Simulation summary

Compound; Symmetry; Case; Theory; Remark; Result; observed
monoclinic Ir2P2TeS; P21; -; PET-OMat-S (machine-learned potential); -; "transverse acoustic velocity vT in polycrystalline form 3.262 km s⁻¹; θD^el 417.1 K"; -
CdSiP2; I-42d; +2% biaxial strain in the (100) plane, other dimensions held; r2SCAN; without LO-TO splitting; highest-frequency Γ mode without LO–TO splitting 452 1/cm; -
AgGaTe2; I-42d; -2.25% uniaxial strain along [110], other dimensions held; MACE-MPA-0 (machine-learned potential); -; lowest q = 0 optical phonon frequency ν_opt (minus sign if imaginary) 32.21 1/cm; -
La4Se3SPo2; Cm; -; PBEsol; -; static dielectric constant κ 17.1; -
8H-ZnS; P63mc; -; r2SCAN; -; "a-axis lattice constant 3.809 Å; length of lattice vector c 24.91 Å; ρ_calc 4.134 g/cc; mean nearest-neighbor separation 2.333 Å"; "a = 3.82, c = 24.96 Å (8H); ZnS (phase not stated): density = 4.11 g/cm³ (Irtran-2)"
trigonal Ga5AlAs6; P31m; -; r2SCAN; -; "lowest q = 0 optical phonon frequency ν_opt (minus sign if imaginary) 63.02 1/cm; lattice thermal conductivity at 300 K, averaged over x, y and z 31.33 W/m-K; κph(300 K) perpendicular to the c axis 31.03 W/m-K; c-axis lattice thermal conductivity at 300 K 31.94 W/m-K; average lattice thermal conductivity of the isotopically pure crystal at 300 K 31.86 W/m-K"; -
tetragonal BaMg2AgSi; I4mm; -; LDA (VWN); -; theoretical band gap 0.00 eV; -
tetragonal LaB2C2; P4/mbm; -; PBEsol; -; cell volume per atom 11.3 Å3/atom; volume = 11.55 Å³/atom (diffraction)
monoclinic La4Pt4IBr3; Cm; -; r2SCAN+D3(BJ); -; cell volume per atom 30.3 Å3/atom; -
IrPtGe4; P4/mmm; -; HSE06; -; lowest q = 0 optical phonon frequency ν_opt (minus sign if imaginary) 97.07 1/cm; -
trigonal Mg6Pd2Zn; P-3m1; -; r2SCAN; -; density of states within about 0.2 eV of the Fermi energy 0.282 states/eV per atom; -
hexagonal close-packed Ru; -; uniaxially strained by +3% along [0001]; HSE06; -; lowest q = 0 optical phonon frequency ν_opt (minus sign if imaginary) 191.5 1/cm; -
Nb3Ru; Pm-3n; -; PBEsol; -; electron-phonon resistivity at 300 K 28.9 μΩ cm; -
stishovite (SiO2); P42/mnm; -; r2SCAN; -; cell volume per atom 7.8 Å3/atom; volume = 7.77 Å³/atom (diffraction)
hexagonal Sc2GeC; P63/mmc; -; PBEsol; -; "c33 223.4 GPa; c44 73.86 GPa; νH 0.219; longitudinal sound speed in the polycrystalline material 6.846 km s⁻¹; transverse acoustic velocity vT in polycrystalline form 4.108 km s⁻¹; θD^el 534.4 K"; -
Cd5Sn3Se8; R-3m; +3% biaxial strain in the (0001) plane; r2SCAN; -; "density of states within about 0.4 eV of the Fermi energy 0.138 states/eV per atom; strain energy 12.40 meV atom⁻¹; mean biaxial stress (tension positive) 2.637 GPa"; -
cubic PdAlSn; F-43m; -; PBEsol; -; cell volume per atom 19.3 Å3/atom; -
tetragonal KNbO3; P4mm; uniaxially strained by +2% along [001]; PBEsol; -; theoretical band gap 1.58 eV; -
tetragonal Hf4CN2; I-4m2; -; PBEsol; -; cell volume per atom 13.3 Å3/atom; -
rhombohedral GaGeSb; R-3m; -; PBEsol; "metallic, and in good metals electrons carry most of the heat; the lattice part leaves out scattering by electrons, so may be too high"; "lowest q = 0 optical phonon frequency ν_opt (minus sign if imaginary) 38.49 1/cm; lattice thermal conductivity at 300 K, averaged over x, y and z 16.73 W/m-K; κph(300 K) perpendicular to the c axis 17.26 W/m-K; c-axis lattice thermal conductivity at 300 K 15.66 W/m-K; average lattice thermal conductivity of the isotopically pure crystal at 300 K 17.29 W/m-K"; -
tetragonal RbNa2NbO4; I-42m; -; PBEsol; -; "c33 41.43 GPa; c44 16.98 GPa; νH 0.300; longitudinal sound speed in the polycrystalline material 4.240 km s⁻¹; transverse acoustic velocity vT in polycrystalline form 2.265 km s⁻¹; θD^el 294.8 K"; -
tetragonal TiAl2Si; I-4m2; -; PBEsol; without LO-TO splitting; highest-frequency Γ mode without LO–TO splitting 371 1/cm; -
LaFeGe3; I4mm; -2.25% biaxial strain in the (001) plane; r2SCAN; -; "a-axis lattice constant 4.242 Å; length of lattice vector c 10.14 Å; ρ_calc 7.513 g/cc; mean nearest-neighbor separation 2.445 Å; minimum first-shell distance around La 3.056 Å; maximum first-shell bond length around lanthanum 3.438 Å"; unstrained LaFeGe3 (I4mm): a = 4.366, c = 9.973 Å (295 K, diffraction)
orthorhombic Hf2MoTl; Cmmm; -; HSE03; -; theoretical band gap 0.00 eV; -
trigonal Ti3S2Se3Te; P3m1; applied [11-20]–[1-100] shear of +1.8%; MS-PBEl; -; density of states within about 0.2 eV of the Fermi energy 0.288 states/eV per atom; -
hexagonal LaSi2; P6/mmm; -; PBEsol; -; c-axis resistivity scaling figure of merit (ρ0λ) 12.72 10⁻¹⁶ Ω m²; -
orthorhombic Ag2O3; Fdd2; -; r2SCAN+D4; doubtful: it includes the strain energy of another functional's geometry; ΔEf -0.08 eV atom⁻¹; formation enthalpy = 33.9 kJ/mol, or 0.0703 eV/atom (298 K)
trigonal BeZnTe2; P3m1; under biaxial strain of -0.75% in the (0001) plane; PET-OMat-S (machine-learned potential); -; "strain energy 1.025 meV atom⁻¹; mean biaxial stress (tension positive) -0.844 GPa"; -
MgPt2In; P4/mmm; -; MS2; -; ΔEf -0.68 eV atom⁻¹; -
orthorhombic Hf2TaNbC4; Pmm2; -; r2SCAN; -; density of states within about 0.2 eV of the Fermi energy 0.272 states/eV per atom; -
tetragonal Ba2CoPdN; P4/mmm; -; PBEsol+DMFT; -; "largest screened d-shell local moment in the paramagnetic phase 1.637 Bohr magnetons; largest instantaneous d-shell magnetic moment 1.988 Bohr magnetons"; -
hexagonal La2O3; -; uniaxially strained by +1.5% along [11-20]; r2SCAN; without LO-TO splitting; highest-frequency Γ mode without LO–TO splitting 442 1/cm; unstrained La2O3 (P-3m1): highest zone-centre phonon = 408 cm⁻¹ (single crystal, Raman spectroscopy)